{"compound": "Ti2TaVSi4", "space_group": "Pmm2", "method": "SevenNet-0 (machine-learned potential)", "remark": "doubtful: it relaxed to a cell whose proportions differ from the given one's by over 8%", "E_form [eV per atom]": -0.5}
{"compound": "BiSb₅Se₃Te₆", "system": "2D sheet, +1.5% uniaxial strain along a shortest lattice vector", "method": "CHGNet 0.3.0 (machine-learned potential)", "elastic strain energy [meV atom⁻¹]": 0.252, "uniaxial stress as force per unit width (positive for tension) [N/m]": 0.180}
{"compound": "ordered Mo₀.₂₅W₀.₇₅Se₁.₅Te₀.₅", "system": "2D sheet, +2% uniaxial strain in its plane, at right angles to a shortest lattice vector", "method": "DFT-PBEsol", "lattice parameter a [Å]": 6.746, "lattice parameter b [Å]": 11.53, "average nearest-neighbour interatomic distance [Å]": 2.552, "separation of the outermost nuclei along the surface normal [Å]": 3.544, "minimum distance from W to its nearest neighbors [Å]": 2.519, "longest W–neighbour distance in the first coordination sphere [Å]": 2.724}
{"compound": "rhombohedral SnP₃ (tin triphosphide)", "space_group": "R3̄m, no. 166", "system": "at 2 GPa", "method": "DFT-PBE", "relative volume variation [%]": -4.535}
{"compound": "trigonal Ge₅Si₂C", "space_group": "P3m1, no. 156", "method": "DFT-PBEsol", "volume [Å³/atom]": 19}
{"compound": "orthorhombic TiSiO₄ (titanium orthosilicate)", "space_group": "Cmmm, no. 65", "method": "DFT-PBEsol", "effective mass of electrons [m0]": 0.81}
{"compound": "hexagonal CuAl", "space_group": "P6̄m2, no. 187", "system": "+1% uniaxial strain along [1-100]", "method": "DFT-PBEsol", "volume [Å³/atom]": 13, "experiment": "unstrained CuAl (C2/m): volume = 14.03 Å³/atom (diffraction)"}
{"compound": "trigonal Te", "space_group": "P3121", "method": "PBEsol+D3(BJ)", "remark": "without LO-TO splitting", "highest phonon wavenumber at q = 0 (without LO–TO splitting) [cm^-1]": 133, "experiment": "highest zone-centre phonon = 140 cm⁻¹ (trigonal, 300 K, Raman scattering)"}
{"compound": "monoclinic ordered In₀.₄Ga₀.₄Al₀.₂P", "space_group": "C2, no. 5", "system": "Imm2 order", "method": "DFT (r2SCAN)", "lattice parameter a [Å]": 5.623, "lattice parameter b [Å]": 28.32, "c-axis lattice parameter [Å]": 3.974, "mass density [g/cm^3]": 4.086, "average nearest-neighbour interatomic distance [Å]": 2.412}
{"compound": "trigonal Sn₂GeGa₅", "space_group": "P3m1, no. 156", "method": "DFT-PBEsol", "E_form [eV per atom]": 0.1}
{"compound": "tetragonal SrHfO₃ (strontium hafnate)", "space_group": "P4/mbm, no. 127", "method": "DFT-PBEsol", "volume [Å³/atom]": 14}
{"compound": "monoclinic Al₂Sc₅N₇", "space_group": "C2/m, no. 12", "method": "DFT (r2SCAN)", "E_form [eV per atom]": -1.9}
{"compound": "orthorhombic Au₃InO₂", "space_group": "Pmma, no. 51", "method": "DFT (r2SCAN)", "longest In–neighbour distance in the first coordination sphere [Å]": 2.381}
{"compound": "MgTiS3", "space_group": "P1", "method": "MACE-MPA-0 (machine-learned potential)", "isotropic shear modulus μ (Hill approximation) [GPa]": 27.43, "Young's modulus (Voigt–Reuss–Hill average) [GPa]": 65.93, "Hill-averaged Poisson ratio": 0.202, "polycrystalline P-wave velocity [km/s]": 5.146, "polycrystalline transverse sound velocity [km/s]": 3.146, "Debye temperature ΘD from the average sound velocity [K]": 379.9}
{"compound": "tetragonal Ru₄AlTaTi₂", "space_group": "P4/mmm, no. 123", "method": "PET-OMat-S (machine-learned potential)", "compression modulus [GPa]": 211}
{"compound": "BaFeO3", "space_group": "Pm-3m", "system": "+0.75% shear strain between [001] and [110]", "method": "DFT (LDA)", "average nearest-neighbour interatomic distance [Å]": 2.091, "minimum distance from Fe to its nearest neighbors [Å]": 1.933, "longest Fe–neighbour distance in the first coordination sphere [Å]": 1.933}
{"compound": "WMoO6", "system": "sheet, +1.5% biaxial strain in its plane", "method": "PBEsol+U", "remark": "doubtful", "electron affinity [eV]": 7.5}
{"compound": "orthorhombic ordered AlAs₀.₅Sb₀.₅", "space_group": "Pmm2, no. 25", "system": "on the lattice of Ga2AsSb", "method": "DFT (r2SCAN)", "calculated band gap [eV]": 1.3}
{"compound": "monoclinic ordered Sr₀.₅Ca₀.₅Cd₂Bi₂", "space_group": "P2/m, no. 10", "system": "+3% biaxial strain in the (001) plane", "method": "DFT-PBEsol", "lattice parameter a [Å]": 7.950, "lattice parameter b [Å]": 4.949, "c-axis lattice parameter [Å]": 8.071, "mass density [g/cm^3]": 7.390, "average nearest-neighbour interatomic distance [Å]": 3.029, "minimum distance from Bi to its nearest neighbors [Å]": 2.944}
{"compound": "rhombohedral ordered Mg₀.₂Zn₀.₈S", "space_group": "R3m, no. 160", "method": "DFT-PBEsol", "E_form [eV per atom]": -0.9}
{"compound": "orthorhombic CdSe₅", "space_group": "Pmn2₁, no. 31", "method": "PBE+D3(BJ)", "calculated band gap [eV]": 0.4}
{"compound": "tetragonal AgKCsSbCl₆", "space_group": "P4₂/mmc, no. 131", "method": "PET-OMat-S (machine-learned potential)", "isotropic shear modulus μ (Hill approximation) [GPa]": 7.20, "Young's modulus (Voigt–Reuss–Hill average) [GPa]": 19.40, "elastic stiffness c11 [GPa]": 26.28, "elastic stiffness c12 [GPa]": 16.34, "elastic stiffness c13 [GPa]": 14.77, "elastic stiffness c33 [GPa]": 51.80}
{"compound": "CaZrGa2Pb2", "space_group": "Amm2", "method": "DFT-PBE", "electronic DOS in a window of about ±0.2 eV centered on the Fermi energy [states/eV per atom]": 0.551}
{"compound": "tetragonal WNbO₄", "space_group": "I4̄m2, no. 119", "method": "PET-MAD-S 1.6 (machine-learned potential)", "compression modulus [GPa]": 199}